We ran r2SCAN meta-GGA on tetragonal zirconium(II) hydride and found that its volume is 9.1 A^3/atom. Measurements on ZrH2 (I4/mmm) find a volume of 9.09 Å³/atom (diffraction).

When ordered Ga0.125Al0.875P (No. 6) (+2% uniaxial strain along [010]) is calculated with GFN1-xTB (tight binding), the volume is 21.8 A^3/atom.

When Ni3Cu5 (No. 10) (-0.75% biaxial strain in the (010) plane) is calculated with SevenNet-0 (machine-learned potential), the volume is 11.3 A^3/atom.

When W2MoSi4Ge2 (C2) (-1.2% biaxial strain in the (001) plane) is calculated with DFT (PBE), the volume is 14.0 A^3/atom.

When Li3As2SbO6 (No. 12) is calculated with DFT (PBE), the volume is 12.1 A^3/atom.

We ran revPBE+SOC on double perovskite strontium magnesium tungstate (No. 87) (-1% biaxial strain in the (001) plane) and found that its volume is 12.9 A^3/atom.

We ran DFT (PBE) on MnRu3Si3 (Pnma) and found that its volume is 12.7 A^3/atom.

We ran DFT-LDA on Sc4YN5 (No. 71) and found that its volume is 11.6 A^3/atom.

We ran DFT (PBE) on ordered HgSe0.2Te0.8 (No. 82) and found that its volume is 36.3 A^3/atom.

When Hf3Fe2Si3 (No. 63) is calculated with DFT (PBE), the volume is 15.3 A^3/atom.

When cubic perovskite caesium lead bromide is calculated with SCAN, the volume is 41.5 A^3/atom. Experiment gives it a volume of 40.45 Å³/atom (diffraction).

We ran MACE-MPA-0 (machine-learned potential) on Sr2MnFeO6 (P4/mmm) (-0.8% biaxial strain in the (100) plane) and found that its volume is 11.8 A^3/atom.

We ran DFT (PBE) on ordered CdSe0.5Te0.5 (No. 160) (+1% biaxial strain in the (0001) plane) and found that its volume is 33.3 A^3/atom.

When Co2FeAl (Cmmm) (Cmmm order with 50% unlike pairs) is calculated with PET-OMat-S (machine-learned potential), the volume is 11.6 A^3/atom.

We ran PET-OMAD-S (machine-learned potential) on ordered CrW0.5Mo0.5N2 (No. 156) (+2.4% biaxial strain in the (0001) plane) and found that its volume is 9.2 A^3/atom.

When TaZn2 (No. 227) is calculated with DFT (PBE), the volume is 14.8 A^3/atom.